- In4SbAs3 [Pm-3m]: HSE06 cell volume per atom 24.2 Å^3/atom
- Pb₂SnBr₆ [R3̄m, No. 166], at 4 GPa: LDA cell volume per atom 28.3 Å^3/atom
- TaPd₂Al [P4/mmm, No. 123], -1% equibiaxial strain in (001): HSE06 cell volume per atom 14.9 Å^3/atom
- BaSrCu [I4mm, No. 107]: LDA cell volume per atom 32.9 Å^3/atom
- Nb₂Mo₂Se₅Te₃ [P3m1, No. 156]: r2SCAN+rVV10 cell volume per atom 23.4 Å^3/atom
- Ge3Sn [R-3m]: PET-OMat-S (machine-learned potential) cell volume per atom 27.0 Å^3/atom
- BiVO4 [C2]: r2SCAN cell volume per atom 15.3 Å^3/atom [measured: BiVO4 (Pbcn): volume 13.46 Å³/atom (diffraction)]
- Ti4ZnInO2 [P-6m2]: r2SCAN cell volume per atom 13.6 Å^3/atom
- Ca₂TaNO₃ [Cmcm, No. 63]: OFR2 cell volume per atom 13.5 Å^3/atom
- NbW5 [P-3m1]: r2SCAN cell volume per atom 16.2 Å^3/atom
- TaCo [Pm3̄m, No. 221]: PBEsol (remark: not the ground state) cell volume per atom 14.0 Å^3/atom
- Rh₃Ag₂Sb [P3̄m1, No. 164], +1.2% equibiaxial strain in (0001): PBEsol cell volume per atom 15.7 Å^3/atom
- CuZnScSe₃ [Cm, No. 8]: HISS cell volume per atom 24.0 Å^3/atom
- SnPtGe [F4̄3m, No. 216]: PET-OMat-S (machine-learned potential) cell volume per atom 21.1 Å^3/atom
- NbNiGe [I4/mmm, No. 139]: r2SCAN+rVV10 cell volume per atom 14.1 Å^3/atom
- Ta4NiIr7 [C2/m], +1% biaxial strain in the (001) plane: PET-OMat-S (machine-learned potential) cell volume per atom 15.4 Å^3/atom